rhombohedral RuCo2Ni2Si10 (space group #160) was studied in r2SCAN meta-GGA, where its average volume per atom equals 13.1 Å³/atom.

cubic Rb3NiH6 (space group #225) was studied in r2SCAN meta-GGA, where its formation enthalpy equals -0.17 eV per atom.

tetragonal Hf2Si (space group #140) was studied in OFR2, where its DOS within ~0.2 eV of EF equals 0.382 states/eV per atom.

tetragonal Pt6InSb (space group #123) (on the lattice of Ni6InSb) was studied in HSE06 hybrid DFT, where its DOS within ~0.2 eV of EF equals 0.205 states/eV per atom.

Within r2SCAN meta-GGA, ScWMo4 (space group C2/m) (-2% uniaxial strain along [001]) is found to have an average volume per atom of 16.2 Å³/atom.

rhombohedral Se (space group #148) (at 1.5 GPa) was studied in LC-ωPBE, where its calculated smallest valence-to-conduction band gap at the same k-point equals 7.013 eV. Experiment gives Se (P3221) at ambient pressure a smallest direct gap of 1.95 eV (at an unstated temperature).

hexagonal LaLuNi4Ga2 (space group #187) was studied in mBEEF, where its formation enthalpy equals -0.59 eV per atom.

tetragonal Ga7N2P5 (space group #119) (+2.25% uniaxial strain along [001]) was studied in r2SCAN meta-GGA, where its average volume per atom equals 17.6 Å³/atom.

Within GGA-PBEsol, tetragonal TaRhCo2 (space group #123) (-3% biaxial strain in the (100) plane) is found to have a DOS within ~0.2 eV of EF of 0.895 states/eV per atom, an average Fermi velocity of 3.014 10⁵ m/s, an E_strained − E_unstrained of 32.57 meV/atom and a half-trace of the in-plane stress tensor (compression negative) of -14.18 GPa.

Within GGA-PBEsol, rhombohedral Ti3SbTe6 (space group #148) is found to have a minimum optical phonon frequency ω_min at the Γ point (imaginary modes negative) of 43.87 1/cm.

tetragonal YbVO4 (space group #141) was studied in r2SCAN meta-GGA (remark: 4f levels left out), where its isotropic shear modulus μ (Hill approximation) equals 59.02 GPa, its Young's modulus E in the Hill approximation equals 157.2 GPa, its elastic modulus C11 equals 283.5 GPa, its elastic modulus C12 equals 61.16 GPa and its elastic modulus C13 equals 97.83 GPa.

Within HSE06+D3(BJ), monoclinic C4H10Se (space group #4) (at 1 GPa) is found to have a calculated energy band gap of 4.61 eV.

Within r2SCAN+rVV10, hexagonal YCuPb (space group #194) is found to have a formation enthalpy of -0.47 eV per atom.

Within GGA-PBEsol, Ca3Mn2CoRu3Sb6 (space group F222) (remark: doubtful) is found to have an average volume per atom of 20.8 Å³/atom.

hexagonal PtNi3SiGe (space group #187) (on the lattice of CoNi3SiGe) was studied in DFT-LDA, where its DOS within ~0.2 eV of EF equals 0.484 states/eV per atom.

tetragonal RuPt4Zn (space group #123) was studied in GGA-PBEsol, where its elastic modulus C33 equals 351.6 GPa, its elastic modulus C44 equals 115.6 GPa, its Poisson's ratio νH in the Hill approximation equals 0.323, its longitudinal sound speed in the polycrystalline material equals 4.721 km/s, its transverse sound velocity vt of the polycrystalline aggregate equals 2.413 km/s and its elastic Debye temperature θD equals 331.1 K.

monoclinic AuCl3 (space group #14) (at 2 GPa) was studied in HSE06+D3, where its average volume per atom equals 24.5 Å³/atom. As measured, AuCl3 (P21/c) at ambient pressure has a volume of 26.81 Å³/atom (diffraction).

Within MACE-MPA-0 (machine-learned potential), tetragonal NiPdSi (space group #129) is found to have an isotropic shear modulus μ (Hill approximation) of 48.56 GPa, a Young's modulus E in the Hill approximation of 131.7 GPa, an elastic modulus C11 of 227.1 GPa, an elastic modulus C12 of 128.2 GPa, an elastic modulus C13 of 109.1 GPa and an elastic modulus C33 of 226.0 GPa.

Within GGA-PBEsol, monoclinic Au2CuSn4 (space group #12) (+4.5% biaxial strain in the (010) plane) is found to have a DOS within ~0.2 eV of EF of 0.381 states/eV per atom and a half-trace of the in-plane stress tensor (compression negative) of 3.433 GPa.

rock salt PbS (+1% biaxial strain in the (110) plane) was studied in GGA-PBEsol (remark: without LO-TO splitting), where its highest Γ-point phonon frequency equals 73 1/cm. In experiments on unstrained PbS (Fm-3m), the highest zone-centre phonon is 65 cm⁻¹ (at 300 K).

Within PET-OMAD-S (machine-learned potential), monoclinic Y4PAsSb2 (space group #10) is found to have a minimum optical phonon frequency ω_min at the Γ point (imaginary modes negative) of 73.05 1/cm.

Within r2SCAN meta-GGA, tetragonal Mg3Cd2ZnTe6 (space group #115) is found to have a calculated energy band gap of 2.00 eV.

Within MACE-MPA-0 (machine-learned potential), monoclinic NbTiW4CN5 (space group #6) is found to have an average volume per atom of 10.1 Å³/atom.

A15 Mo3Si (space group #223) (-4.5% uniaxial strain along [001]) was studied in GGA-PBEsol (remark: doubtful), where its DOS within ~0.2 eV of EF equals 0.496 states/eV per atom.